DFT results

When Al2SiO5 (Pnma) is measured, the band gap is 9.1 eV (single crystal, XPS valence edge plus core-level electron energy loss onset). When sillimanite (Al2SiO5) is calculated with HSE, the theoretical band gap Eg is 7.08 eV.
We ran phonons alone in PBEsol, at 300 K on Ni5InP (P4/mmm) and found that its electronic mean free path ℓ at room temperature is 23.8 nm.
When Li2BiInS4 (P2/c) is calculated with r²SCAN, the static k value is 72.5.
When LiPd4H4 (I4/m) is calculated with r²SCAN, the ρ(300 K) is 28.1 micro-ohm cm.
When Zn2GaSbO6 (R3) is calculated with r²SCAN, the formation enthalpy is -1.72 eV/atom.
When LaNi2Sb2 (P4/nmm) (element: Sb) is calculated with r2SCAN, with a core hole, the mean Sb 3d5/2 BE (with core hole) is 527.79 eV and the range of Sb 3d5/2 core-level binding energies across sites is 0.30 eV.
When CoSn2 (Fm-3m) is calculated with r²SCAN, the net magnetization is 0.00 Bohr magnetons per atom.
When NiGeS (R3) is calculated with r²SCAN, the electronic part of the relative permittivity (εel) is 26.13, the wavenumber of the softest optical phonon is 130 cm-1, the highest phonon frequency at Γ with the non-analytical term correction is 379 cm-1, the average Ni BEC is -2.63 e and the highest principal index of refraction is 5.21.
When InTiNbN4 (Ima2) is calculated with GGA-PBEsol, the volume is 12.2 Å³ per atom.
We ran at 0 K, the Pockels tensor on KAlW2O8 (P-3m1) and found that its max. clamped EO coefficient rij is 0.00 pm/V, its maximum clamped n³r/ε (ε along the applied field) is 0.00 pm/V and its clamped n³r along the optimal direction is 0.0 pm/V.
We ran HSE on NaBeSb (P6_3/mmc) and found that its electronic part of the relative permittivity (εel) is 8.43, its min. optical phonon freq. (Γ point) is 47 cm-1 and its highest phonon frequency at Γ with the non-analytical term correction is 563 cm-1.
When Zn(OH)I (Cc) is calculated with r2SCAN+rVV10, the net magnetization is 0.00 Bohr magnetons per atom.
Measurements on LiBiO2 (Ibam) find a volume of 14.51 Å³/atom (diffraction). When LiBiO2 (Ibam) is calculated with r2SCAN+D4, the volume is 14.1 Å³ per atom.
We ran anisotropic Eliashberg theory in PBEsol on YRh6Si3P (P-6m2) and found that its Tc (aniso. Eliashberg) is 0.0 K.
We ran isotropic Eliashberg theory in r2SCAN on PdCuH (P4/mmm) and found that its r2SCAN-based critical temperature within the isotropic Migdal–Eliashberg formalism is 0.6 K.
When NaTlIn2Se4 (I422) is calculated with r2SCAN+rVV10, the net magnetization is 0.00 Bohr magnetons per atom.
When SrSn (Cmcm) is calculated with r²SCAN, the charge-current spin polarization Pj (majority spin positive) is 0.0 %.
We ran the learned potential PET-MAD, at its own relaxed structure and not DFT's on SrMgGaN (Cmcm) and found that its volume V after geometry optimisation with a machine-learned force field is 19.92 Å³ per atom, its MLIP formation energy (MLIP-relaxed structures) is -0.703 eV/atom and its MLIP energy above competing phases (MLIP-relaxed structures) is 80 meV/atom.
We ran r2SCAN+rVV10 on Tl2PbF4 (I4/mmm) and found that its volumetric mass density is 8.33 g/cm3, its energy above the lowest-energy combination of other phases is 16 meV/atom and its crystal binding energy relative to isolated atoms is 3.77 eV/atom.
We ran r2SCAN+rVV10 on Li4CuCl5 (R3m) and found that its volumetric mass density is 2.26 g/cm3, its energy above the lowest-energy combination of other phases is 32 meV/atom and its crystal binding energy relative to isolated atoms is 3.51 eV/atom.
When Na2Be3Al2F14 (P-1) is calculated with r²SCAN, the electronic part of the relative permittivity (εel) is 1.69.
We ran r2SCAN, Reuss's bound at 300 K on monoclinic AlNbO4 and found that its BR (300 K, r2SCAN) is 187 GPa.
We ran r2SCAN+rVV10 on CsNaPtP2 (Cmcm) and found that its formation enthalpy is -0.64 eV/atom.
When Ra2AuTl (Pmma) is calculated with GGA-PBEsol, the volumetric mass density is 9.41 g/cm3 and the N(EF) is 0.62 per eV per atom.
We ran r2SCAN with spin-orbit coupling on AuCN (P6mm) and found that its energy gap from the r2SCAN meta-GGA with spin-orbit interaction is 1.08 eV.
We ran r²SCAN on cubic antiperovskite Ni3InC and found that its formation enthalpy is -0.05 eV/atom.
When LiBe2BS4 (I-4) is calculated with r2SCAN, an upper bound, the energy gain from the polar distortion is 0.0 meV/atom and the barrier height ΔE for switching the polarization from +P to −P is 0.0 meV/atom.
Measurements on Hg2GeSe4 (I-4) find a volume of 25.93 Å³/atom (diffraction). We ran r2SCAN+rVV10 on Hg2GeSe4 (I-4) and found that its volume is 26.4 Å³ per atom.
When Pd2AlGe (Fm-3m) is calculated with r²SCAN, the width of the energy window where the principal components of Re ε differ in sign is 0.00 eV, the C* (CIE L*C*h) is 7, the CIELAB L* is 83, the CIELAB red–green component is -1, the color coordinate b* is 7 and the lowest of the three principal plasma energies is 6.33 eV.
When NbNS (P2_1/m) is calculated with r2SCAN+rVV10, the volume is 17.3 Å³ per atom.
We ran r²SCAN on rock salt LaTe (Fm-3m) and found that its r2SCAN square-wire resistivity ρ (w = 8 nm, T = 300 K) is 42.6 micro-ohm cm.
We ran r2SCAN+rVV10 on CsIn2As2 (I4/mmm) and found that its volumetric mass density is 5.36 g/cm3, its energy above the lowest-energy combination of other phases is 59 meV/atom, its crystal binding energy relative to isolated atoms is 2.88 eV/atom and its N(EF) is 0.20 per eV per atom.